DFT results

Crystal; Symmetry; System; experiment; Method; Remark; Result
CaTiCl5; C2/c; uniaxial [001] strain of +0.75%; -; PET-OMat-S (machine-learned potential); -; volume 27.5 Å³/atom
SrZn2Ge2; I4/mmm; pressurized to 1.5 GPa; SrZn2Ge2 (I4/mmm) at ambient pressure: a = 4.37, c = 10.61 Å; DFT-r2SCAN; -; "lattice constant a 4.354 Å; lattice constant c 10.47 Å; density 6.085 g/cm³; mean distance to the nearest neighbour 2.699 Å; shortest distance from Zn to its first shell of neighbours 2.566 Å; longest distance from Zn to its first shell of neighbours 2.566 Å"
zinc-blende CdTe; F-43m; +0.75% biaxial strain in the (001) plane; -; DFT-r2SCAN; -; "energy relative to the unstrained cell 0.407 meV/atom; mean in-plane stress, positive in tension 0.293 GPa"
HfMoZr2S8; C2/m; -; -; MACE-MPA-0 (machine-learned potential); without LO-TO splitting; highest zone-center phonon frequency 318 cm-1
polar orthorhombic zirconium dioxide; -; -; ZrO2 (monoclinic, P21/c): highest zone-centre phonon = 753 cm⁻¹ (powder, Raman spectroscopy); DFT-PBE; without LO-TO splitting; highest zone-center phonon frequency 698 cm-1
ordered Ge0.75Si0.25; C2/m; under biaxial strain of +1.6% in the (100) plane; -; DFT-PBEsol; -; "energy relative to the unstrained cell 6.080 meV/atom; mean in-plane stress, positive in tension 2.695 GPa"
ordered Ba0.5Sr0.5PbO3; P4/mmm; -; -; DFT-PBE; doubtful: it includes the strain energy of another functional's geometry; formation energy -1.61 eV/atom
Ta3VO10; Pm; uniaxial [010] strain of -2%; -; DFT-PBE; -; volume 13.6 Å³/atom